Calculated properties

Calculations on Fe2CrBr6 [Pnnm] (element: Cr) with r2SCAN+U+V yield an average U value from linear response theory with r²SCAN of 5.44 eV and an average metal–ligand intersite Hubbard V from linear response (r2SCAN) of 0.14 eV. With DFT (r2SCAN), we obtain for matlockite-type SrBrF [P4/nmm] a volume per atom of 22.0 A^3/atom. With DFT-PBE, we obtain for monoclinic Bi<sub>2</sub>LaSr<sub>2</sub>F<sub>13</sub> [Cm] (nonmagnetic calculation) a ΔH<sub>f</sub> of -3.25 eV/atom. With DFT (r2SCAN), we obtain for trigonal CrCsH<sub>3</sub> [P3<sub>1</sub>21] a maximum atomic magnetic moment μ<sub>max</sub> of 2.74 μB, a net magnetization of 0.59 T and a FM stabilisation energy against the most favourable competing order of 29 meV per magnetic atom. With DFT (r2SCAN), we obtain for tetragonal CrCaF<sub>4</sub> [P4/mcc] a net spin moment of 0.00 μB per atom. With PET-MAD corrected by r2SCAN, by classical dynamics, we obtain for triclinic Tc<sub>6</sub>Li<sub>8</sub>O<sub>25</sub> [P1] (element: Li, temperature: 600, vacancies: 2) (remark: an upper limit) a log10 of the Li tracer diffusion coefficient (or its upper bound) at 600 K with 2% Li vacancies, from MD with a DFT-corrected potential of -6.05 cm²/s and a base-10 logarithm of the lithium ion conductivity (or its upper limit) at 600 K with 2% vacancies on the lithium sublattice from molecular dynamics using a DFT-corrected interatomic potential of -1.41 S/cm. Calculations on hexagonal PdLuP [P-62m] with DFT (r2SCAN) yield a volume per atom of 17.1 A^3/atom. Calculations on orthorhombic ReBrCl<sub>3</sub> [Immm] with r2SCAN+rVV10 yield a density of 5.22 g/cm3, an E<sub>compound</sub> − E<sub>competing</sub> phases of 4 meV atom⁻¹ and an E<sub>coh</sub> of 3.45 eV/atom. Calculations on monoclinic Fe<sub>2</sub>P<sub>2</sub>O<sub>7</sub> (ferrous pyrophosphate) [C2/c] with r2SCAN+U yield a density of 2.49 g/cm3 and an E<sub>compound</sub> − E<sub>competing</sub> phases of 74 meV atom⁻¹. Calculations on CsCdI3 [P-1] with hybrid DFT (HSE06) yield a calculated energy gap of 4.12 eV. Calculations on cubic GaPtLi<sub>2</sub> [F-43m] with DFT (r2SCAN) yield a volume per atom of 13.6 A^3/atom. As measured, GaPtLi2 (F-43m) has a volume of 13.97 Å³/atom (diffraction). Calculations on orthorhombic CoScSi<sub>2</sub> [Cmcm] with DFT (r2SCAN) yield a ΔH<sub>f</sub> of -0.69 eV/atom. With DFT-PBE, we obtain for cubic PbAgLi<sub>2</sub> [F-43m] a net spin moment of 0.00 μB per atom. With r2SCAN linear response, we obtain for tetragonal NiZnK<sub>2</sub>F<sub>6</sub> [P4/mmm] a magnon bandwidth from linear-response theory of 41 meV, a Weiss temperature from linear-response exchange parameters of -150 K and a spin-wave velocity (linear response) of 24.4 km s⁻¹. With r2SCAN+rVV10, we obtain for trigonal SnBi<sub>2</sub>K<sub>2</sub>Se<sub>6</sub> [P-31m] a calculated energy gap of 0.92 eV. With DFT (r2SCAN), we obtain for monoclinic Sr<sub>2</sub>Sb<sub>2</sub>O<sub>2</sub>Se<sub>3</sub> [C2/c] (nonmagnetic calculation) a volume per atom of 25.1 A^3/atom. Experiment gives Sr2Sb2O2Se3 (P21/c) a volume of 24.05 Å³/atom (295 K, diffraction). Calculations on RbO3 [Amm2] with DFT (r2SCAN) yield a net spin moment of 0.00 μB per atom. Calculations on tetragonal TiCu<sub>2</sub>Na<sub>2</sub>S<sub>4</sub> [P4<sub>2</sub>/mcm] with r2SCAN+rVV10 yield a net spin moment of 0.00 μB per atom. With DFT (r2SCAN), we obtain for KN3 [C2/m] a volume per atom of 16.7 A^3/atom. In the lab, KN3 (I4/mcm) shows a volume of 16.62 Å³/atom (diffraction). With a Pourbaix diagram (r2SCAN+U, with tabulated energies of ions and oxides), we obtain for rhombohedral Fe<sub>5</sub>NaO<sub>8</sub> [R3m] (pH: 7) a thermodynamic driving force for aqueous decomposition at pH 7 and a potential of 1.23 V of 0.11 eV/atom, a proportion of atoms other than O and H forming aqueous or gaseous species at 1.23 V and pH 7 of 17 % and a volume of O-bearing solid corrosion products normalized to the volume of material consumed (pH 7, 1.23 V) of 0.8. With r2SCAN+U, we obtain for tetragonal CrFeTlF<sub>6</sub> [P4<sub>2</sub>/mmc] a calculated energy gap of 2.02 eV. With r2SCAN+rVV10, we obtain for cubic CdPo (cadmium polonide) [F-43m] a density of 7.08 g/cm3, an E<sub>compound</sub> − E<sub>competing</sub> phases of -179 meV atom⁻¹, an E<sub>coh</sub> of 2.19 eV/atom and an electronic DOS g(E<sub>F</sub>) of 0.00 per eV per atom. Experimentally, CdPo (F-43m) has a density of 7.2 g/cm³ (sphalerite). Calculations on monoclinic Fe<sub>2</sub>Ni<sub>3</sub>ZnO<sub>8</sub> [Cm] with DFT (r2SCAN) yield a maximum atomic magnetic moment μ<sub>max</sub> of 3.79 μB, a net magnetization of 0.33 T, a magnitude of the spin polarization at the Fermi level of 100 % and a FM stabilisation energy against the most favourable competing order of -117.9 meV per magnetic atom. Calculations on AgCrTe2 [R3m] with r2SCAN+rVV10 yield a ΔH<sub>f</sub> of -0.28 eV/atom. Calculations on tetragonal Hg<sub>2</sub>Mg [I4/mmm] (compare: mixture) with PBEsol against the same mixture yield a formation energy with respect to competing phases (PBEsol) of -16 meV atom⁻¹. Calculations on LiV(PO4)(OH) [P-1] with DFT (r2SCAN) yield a calculated energy gap of 0.81 eV. Calculations on orthorhombic CuLaBaS<sub>3</sub> [Cmcm] with r2SCAN+rVV10 yield a density of 4.87 g/cm3, an E<sub>compound</sub> − E<sub>competing</sub> phases of 19 meV atom⁻¹ and an E<sub>coh</sub> of 5.30 eV/atom. Calculations on orthorhombic RhRb<sub>2</sub>H<sub>5</sub> [Cmcm] with DFT (r2SCAN) yield a net spin moment of 0.00 μB per atom. Calculations on LiMn3VN4 [P-43m] with r2SCAN+rVV10 yield a calculated smallest direct band-gap energy E<sub>g</sub>,dir of 0.47 eV. Calculations on rhombohedral IrFe<sub>3</sub>Y<sub>2</sub> [R-3m] with DFT (r2SCAN) yield a ΔH<sub>f</sub> of -0.33 eV/atom. With DFT (r2SCAN), we obtain for orthorhombic HgC<sub>2</sub>O<sub>2</sub>N<sub>2</sub> [Cmce] a density of 4.26 g/cm3, an E<sub>compound</sub> − E<sub>competing</sub> phases of 978 meV atom⁻¹ and an E<sub>coh</sub> of 4.03 eV/atom. In experiments on it, the density is 4.42 g/cm³ (fulminate). Calculations on Li3ZnGaGe4 [P63mc] with DFT-PBE yield a ΔH<sub>f</sub> of -0.23 eV/atom.